fcc nickel
functional: LDA
bulk elastic modulus: 260 GPa
measured: bulk modulus 186 GPa

Pd3Hg (No. 221)
functional: revPBE
bulk elastic modulus: 132 GPa

AgNiCu2Al4 (No. 47)
functional: PET-OMat-S (machine-learned potential)
bulk elastic modulus: 118 GPa

PTaF8 (No. 65)
functional: PBE+D3(BJ)
bulk elastic modulus: 13 GPa

zincblende aluminium antimonide, constrained to the GaSb lattice
functional: PET-OMat-S (machine-learned potential)
bulk elastic modulus: 51 GPa
measured: unstrained AlSb (F-43m): bulk modulus 58.2 GPa

Pt3PdFe3 (No. 146)
functional: PET-OMat-S (machine-learned potential)
bulk elastic modulus: 179 GPa

Sn3SSe5 (No. 156)
functional: optB88-vdW
bulk elastic modulus: 32 GPa

Al3Mn (Pm-3m)
functional: SevenNet-0 (machine-learned potential)
bulk elastic modulus: 86 GPa

HgBe2S2Se (No. 44)
functional: SevenNet-0+D3(BJ) (machine-learned potential)
bulk elastic modulus: 63 GPa

HgSiNAs (No. 156)
functional: GGA-PBE
bulk elastic modulus: 75 GPa

TaSi3C4 (No. 156)
functional: PET-OMAD-S (machine-learned potential)
bulk elastic modulus: 210 GPa

In2GaAlS6 (R3)
functional: MACE-MPA-0 (machine-learned potential)
bulk elastic modulus: 80 GPa

Sr2NbSnO6 (P4/mmm)
functional: SevenNet-l3i5 (machine-learned potential)
bulk elastic modulus: 148 GPa

LuScTa2O8 (No. 3)
functional: MACE-MPA-0+D3(BJ) (machine-learned potential)
bulk elastic modulus: 154 GPa

GaBP2 (No. 156)
functional: PET-MAD-S 1.6 (machine-learned potential)
bulk elastic modulus: 112 GPa

fcc metallic silver
functional: LDA
bulk elastic modulus: 140 GPa
measured: bulk modulus 102 GPa (fcc, 298 K, from elastic constants)

MgCl2 (anhydrous magnesium chloride) (No. 115)
functional: PET-OMat-S+D3(BJ) (machine-learned potential)
bulk elastic modulus: 17 GPa

WO2 (tungsten(IV) oxide) (No. 136), constrained to the SnO2 lattice
functional: PET-OMAD-S (machine-learned potential)
bulk elastic modulus: 174 GPa

elemental silicon-III
functional: SCC-DFTB (tight binding)
bulk elastic modulus: 101 GPa
measured: bulk modulus 117 GPa (Si-III (bc8), pressure derivative fixed at 5, compression)

MgZnSn2O6 (No. 8)
functional: MACE-MPA-0 (machine-learned potential)
bulk elastic modulus: 42 GPa

KZn4BiO3 (No. 187)
functional: MACE-MPA-0 (machine-learned potential)
bulk elastic modulus: 44 GPa

Sn2Ge5C (No. 160)
functional: GFN1-xTB (tight binding)
bulk elastic modulus: 71 GPa

Ir2Cu3Al3 (No. 187)
functional: MACE-MPA-0 (machine-learned potential)
bulk elastic modulus: 155 GPa

Pd3Ag3Sn2 (No. 25)
functional: PET-OMat-S (machine-learned potential)
bulk elastic modulus: 107 GPa